Formula	Space group	Case	experimental value	Method	Result
Cd2InGaO5	P63/mmc	(10-10)-plane biaxial strain: +1.6%, cell clamped out of plane	-	MACE-MPA-0 (machine-learned potential)	energy relative to the unstrained cell 6.133 meV/atom; mean in-plane stress, positive in tension 4.190 GPa
Ba2CaMoO6	Fm-3m	+1.5% biaxial strain in the (001) plane	unstrained Ba2CaMoO6 (Fm-3m): volume 14.71 Å³/atom (diffraction)	DFT (PBE)	volume 15.5 Å³/atom
Mo4Al2CN	P-3m1	-	-	SevenNet-l3i5 (machine-learned potential)	energy of formation -0.26 eV/atom
Co2OS	P-6m2	P = 2.5 GPa	-	DFT (PBEsol)	change in volume -1.148 %
Sc5InN6	Cmmm	shear strain of +4.5% between the [100] and [001] directions	-	DFT (PBE)	mean distance to the nearest neighbour 2.245 Å; shortest distance from In to its first shell of neighbours 2.276 Å; longest distance from In to its first shell of neighbours 2.359 Å
Nb3Fe2CoB	Fd-3m	-	-	DFT (PBE)	lattice constant a 11.55 Å
TiMoRu2	P4/mmm	-	-	DFT (PBE)	volume 14.8 Å³/atom
TiVSi	R3m	at 6 GPa	-	DFT (r2SCAN)	density of states within about 0.4 eV of the Fermi level 0.804 states/eV per atom